Calculated properties

Q: What does DFT-PBE give for Tl2WCl6 [Fm-3m, No. 225]?
A: The unit-cell parameter a is 10.07 Å, the density ρ is 5.234 g/cm3, the avg. NN distance r_NN is 2.640 Å and the shortest nearest-neighbor distance is 2.376 Å.
In the lab, it shows a = 9.87 Å (K2PtCl6 type).

Task: estimate the DFT-r2SCAN result for AuCuSn2 [P312, No. 149].
Answer: unit-cell parameter a 7.359 Å and c 5.327 Å

Task: estimate the DFT-PBE result for C substituting for N (site 1 of 4) in Ga3AlN4 [Pm] (12.5% C).
Answer: unit-cell parameter a 5.243 Å, unit-cell edge length b 3.214 Å, c 5.549 Å, avg. dopant–NN distance (4 neighbors) 1.979 Å and per-atom volume change ΔV/V_0 1.849 %

Task: estimate the DFT-PBE result for Sc2AlN3 [I4/mmm, No. 139].
Answer: unit-cell parameter a 3.125 Å, c 13.07 Å, density ρ 4.135 g/cm3, avg. NN distance r_NN 2.103 Å and shortest nearest-neighbor distance 2.083 Å

Q: What does DFT-PBE give for Pb4S3Se [R-3m, No. 166]?
A: The unit-cell parameter a is 4.284 Å, the c is 41.98 Å, the density ρ is 7.494 g/cm3, the avg. NN distance r_NN is 3.020 Å and the shortest nearest-neighbor distance is 3.009 Å.

Task: estimate the DFT-PBEsol result for Hf4TiN5 [I4/mmm].
Answer: unit-cell parameter a 3.149 Å and c 22.30 Å

Q: What does DFT-PBEsol give for TaNbO5 [Pm, No. 6]?
A: The unit-cell parameter a is 3.840 Å, the unit-cell edge length b is 3.856 Å and the c is 6.774 Å.

Q: What does DFT-PBE give for Ti3CN2 [P-3m1]?
A: The unit-cell parameter a is 3.026 Å and the c is 7.408 Å.

Q: What does DFT-r2SCAN give for YN [P6_3/mmc, No. 194]?
A: The unit-cell parameter a is 4.019 Å and the c is 4.905 Å.

Task: estimate the DFT-PBE result for cubic antiperovskite Ca3NAs.
Answer: unit-cell parameter a 4.770 Å, density ρ 3.200 g/cm3, avg. NN distance r_NN 2.583 Å and mean interatomic distance between arsenic and its 12 nearest neighbouring atoms 3.373 Å

Task: estimate the DFT (LDA) result for ScAlO3 [R3c, No. 161].
Answer: unit-cell parameter a 5.025 Å, c 13.02 Å, density ρ 4.198 g/cm3, avg. NN distance r_NN 1.897 Å and shortest nearest-neighbor distance 1.862 Å
In the lab, ScAlO3 (perovskite, Pnma) shows a density of 4.28 g/cm³.

Q: What does DFT-PBE give for NbV2Si6 [C222]?
A: The unit-cell parameter a is 4.690 Å, the unit-cell edge length b is 8.051 Å, the c is 6.457 Å, the density ρ is 4.948 g/cm3, the avg. NN distance r_NN is 2.510 Å and the shortest nearest-neighbor distance is 2.473 Å.

Q: What does DFT (LDA) give for Sn substituting for As in wurtzite AlAs [P63mc] (1 in 18)?
A: The unit-cell parameter a is 3.991 Å, the c is 6.616 Å, the avg. dopant–NN distance (4 neighbors) is 2.587 Å and the per-atom volume change ΔV/V_0 is 1.464 %.

Task: estimate the DFT-PBEsol result for Ti substituting for Ta in TaMo3N4 [P-6m2] (1 in 4).
Answer: unit-cell parameter a 2.849 Å, c 11.33 Å, avg. dopant–NN distance (6 neighbors) 2.156 Å and per-atom volume change ΔV/V_0 -0.821 %

Task: estimate the DFT-PBEsol result for alpha-Ti [P6_3/mmc, No. 194].
Answer: unit-cell parameter a 2.901 Å, c 4.589 Å, density ρ 4.755 g/cm3, avg. NN distance r_NN 2.841 Å and shortest nearest-neighbor distance 2.841 Å
In the lab, it shows a = 2.95, c = 4.71 Å (hcp) and a density of 4540 kg/m³ (at STP).

Task: estimate the DFT (LDA) result for a Sc dopant on a Ti site (site 1 of 2) in Ti4Si3Ge [Cmmm, No. 65] (6.25% Sc substitution).
Answer: unit-cell parameter a 7.274 Å, unit-cell edge length b 8.309 Å, c 3.764 Å, avg. dopant–NN distance (12 neighbors) 2.772 Å and per-atom volume change ΔV/V_0 0.705 %

Q: What does DFT-PBEsol give for PbCl2-type CaF2?
A: The unit-cell parameter a is 5.902 Å, the unit-cell edge length b is 3.561 Å and the c is 6.949 Å.
In the lab, it shows a = 6.018, b = 3.614, c = 7.023 Å (single crystal, single-crystal X-ray diffraction, on the paper's own axes).

Task: estimate the DFT-PBEsol result for As substituting for C (next to 4 Ta) in TaSiC2 [P3m1] (1 in 16).
Answer: unit-cell parameter a 3.189 Å, c 11.20 Å, avg. dopant–NN distance (4 neighbors) 2.473 Å and per-atom volume change ΔV/V_0 1.356 %

Q: What does DFT-PBE give for HfPtGe2 [Pmn2_1, No. 31]?
A: The unit-cell parameter a is 3.858 Å, the unit-cell edge length b is 5.844 Å, the c is 6.467 Å, the density ρ is 11.82 g/cm3, the avg. NN distance r_NN is 2.645 Å and the shortest nearest-neighbor distance is 2.606 Å.

Q: What does DFT-r2SCAN give for an Ag dopant on a Mg site in MgZnO2 [Pmc2_1, No. 26] (1/8 substitution)?
A: The unit-cell parameter a is 3.294 Å, the unit-cell edge length b is 5.602 Å, the c is 5.211 Å, the avg. dopant–NN distance (4 neighbors) is 2.206 Å and the per-atom volume change ΔV/V_0 is 1.797 %.

Q: What does DFT-PBEsol give for full-Heusler VFe2Al?
A: The unit-cell parameter a is 5.638 Å.
When it is measured, a = 5.761 Å.

Q: What does DFT-r2SCAN give for a W dopant on a Mo site in TiMoCN [P3m1, No. 156] (1/9 substitution)?
A: The unit-cell parameter a is 2.967 Å, the c is 5.434 Å, the avg. dopant–NN distance (6 neighbors) is 2.193 Å and the per-atom volume change ΔV/V_0 is 0.527 %.

Task: estimate the DFT-PBEsol result for a Cu dopant on a Zn site in Be3ZnO3Se [Pm, No. 6] (1/4 substitution).
Answer: unit-cell parameter a 5.238 Å, unit-cell edge length b 2.993 Å, c 5.523 Å, avg. dopant–NN distance (3 neighbors) 2.129 Å and per-atom volume change ΔV/V_0 -0.655 %

Q: What does DFT-PBEsol give for Ga2AlP2As [P3m1]?
A: The unit-cell parameter a is 3.903 Å, the c is 9.568 Å, the density ρ is 3.990 g/cm3, the avg. NN distance r_NN is 2.371 Å and the shortest nearest-neighbor distance is 2.350 Å.

Task: estimate the DFT (LDA) result for an O dopant on a Br site in a sheet of ZrAsBr (1/12 substitution).
Answer: unit-cell parameter a 3.700 Å, thickness between the outermost atoms 3.322 Å and areal strain based on area per atom -1.909 %

Q: What does DFT-PBE give for an As dopant on a Se site (site 2 of 4) in Cd2SSe [Pm, No. 6] (1/8 substitution)?
A: The unit-cell parameter a is 7.007 Å, the unit-cell edge length b is 4.239 Å, the c is 14.97 Å, the avg. dopant–NN distance (4 neighbors) is 2.629 Å and the per-atom volume change ΔV/V_0 is -0.109 %.

Q: What does DFT-PBE give for WMoO6 [P4mm, No. 99]?
A: The unit-cell parameter a is 5.314 Å and the c is 4.106 Å.

Task: estimate the PBE+D3(BJ) result for W3MoS5Se3 [P3m1, No. 156].
Answer: unit-cell parameter a 3.200 Å and c 24.74 Å

Q: What does DFT-PBEsol give for HfTi3C3N [R3m, No. 160]?
A: The unit-cell parameter a is 3.090 Å and the c is 30.04 Å.

Q: What does DFT-PBE give for PtCuAl3 [P3m1, No. 156]?
A: The unit-cell parameter a is 4.239 Å and the c is 5.075 Å.

Task: estimate the DFT (LDA) result for PtNiGe2 [Pmc2_1, No. 26].
Answer: unit-cell parameter a 3.527 Å, unit-cell edge length b 5.928 Å, c 5.460 Å, density ρ 11.61 g/cm3, avg. NN distance r_NN 2.372 Å and shortest nearest-neighbor distance 2.354 Å

Q: What does DFT-PBEsol give for a Hg dopant on an Al site (next to 3 As and 1 P) in GaAl2P2As [P3m1, No. 156] (1/8 substitution)?
A: The unit-cell parameter a is 3.903 Å, the c is 9.741 Å, the avg. dopant–NN distance (4 neighbors) is 2.562 Å and the per-atom volume change ΔV/V_0 is 1.328 %.